* MnRhPtGa (F-43m), on the lattice of MnRhPtAl: PET-OMat-S (machine-learned potential) (remark: without LO-TO splitting) highest Γ-point phonon frequency 223 1/cm
* RbGaGeBr5Cl (P1): HSE06 calculated energy band gap 3.0 eV
* PbSn3Te3Se (Amm2): LAK calculated direct band gap 0.205 eV
* ZrTiN2O (C2/m): PBEsol B0 192 GPa
* InAl4N2P3 (R3m), +2% biaxial strain in the (10-10) plane: SevenNet-l3i5 (machine-learned potential) cell volume per atom 18 Å^3/atom
* h-ScN: r2SCAN cell volume per atom 14 Å^3/atom [measured: ScN (Fm-3m): volume = 11.46 Å³/atom (diffraction)]
* Cs2AuH5 (I4mm): HISS calculated energy band gap 2.6 eV
* CaPd2Ga3 (P6/mmm): PBEsol ρ 7.343 g/cm^3, mean nearest-neighbor separation 2.688 angstrom, a 5.363 angstrom, unit-cell parameter c 4.195 angstrom, mean Pd-site bond distance (CN = 6) 2.607 angstrom
* ZrTi2SnS8 (P2/m): rVV10 ΔHf -1.2 eV/atom
* SrInZn2Ga (Imm2): r2SCAN cell volume per atom 22 Å^3/atom
* CaNiPd (Imma): PET-OMat-S (machine-learned potential) G_Hill 39.58 GPa, Hill-averaged Young's modulus 103.7 GPa, ν (Hill average) 0.310, polycrystalline longitudinal elastic wave velocity vl 4.679 km s⁻¹, transverse sound velocity vt of the polycrystalline aggregate 2.457 km s⁻¹, Debye temperature from elastic wave velocities 316.2 K
* Cu2SiTe3 (Imm2): HSE06 ΔHf -0.2 eV/atom